Calculated properties

* gallium nitride (GaN): DFT-LDA shear modulus (VRH average) 113.2 GPa, Young's modulus (Voigt–Reuss–Hill average) 286.6 GPa, c11 367.4 GPa, c12 139.3 GPa, c13 101.7 GPa [measured: shear modulus = 123 GPa (isotropic average of measured elastic constants), Young's modulus = 323 GPa (single crystal, 298 K), C11 = 374 GPa (wurtzite), C12 = 145 GPa (single crystal, 300 K), C13 = 106 GPa (wurtzite)]
* cubic BaFeO3 (space group Pm-3m): DFT (PBEsol) density 6.813 g/cm³, mean NN distance 2.105 Å, lattice constant a 3.888 Å, mean distance d_avg of the 12 nearest atoms from the Ba site 2.749 Å [measured: a = 3.97 Å (cubic perovskite, powder); BaFeO3 (perovskite type): density = 6.303 g/cm³ (X-ray cell volume)]
* PtGeSb2TeSe4 (space group Cm): PET-OMat-S (machine-learned potential) V/N 27 Å3/atom
* rhombohedral Sn4S7Se (space group R3m), +0.75% uniaxial strain along [1-100]: PET-MAD-S 1.6 (machine-learned potential) V/N 24 Å3/atom
* tolbachite (copper(II) chloride) (space group C2/m): r2SCAN meta-GGA maximum site-projected spin moment 0.563 Bohr magnetons [measured: ordered moment = 0.5 μB (for Cu, at 2 K, by neutron diffraction, on a powder)]
* gallium(II) sulfide (GaS), 2D slab: DFT (PBE) electron affinity (EA) 3.8 eV
* bct tin (space group I4/mmm): r2SCAN meta-GGA calculated electronic band gap 0.0 eV [measured: Sn (α, Fd-3m): band gap = 0.0 eV (0 K)]
* trigonal Nb2WMoS8 (space group P3m1), +2% biaxial strain in the (0001) plane: GFN1-xTB (tight binding) (remark: doubtful: it relaxed to a cell whose proportions differ from the given one's by over 8%) V/N 17 Å3/atom
* In3GaTe4, 2D slab, +4.5% biaxial strain in its plane: DFT-LDA ionization energy 5.5 eV
* trigonal CrTiNbN3 (space group P3m1), -2% biaxial strain in the (11-20) plane: DFT (PBEsol) (11-20) out-of-plane strain 1.477 %
* GeSi3 (space group R3m), +2.4% uniaxial strain along [0001]: DFT (PBEsol) (remark: doubtful: the gap is so narrow that the bands may be inverted) directionally averaged hole effective mass (harmonic mean) 0.197 m0
* NbRu (space group P-6m2), on the lattice of MoRu: r2SCAN meta-GGA (remark: without LO-TO splitting) ω_max(Γ) 237 cm⁻¹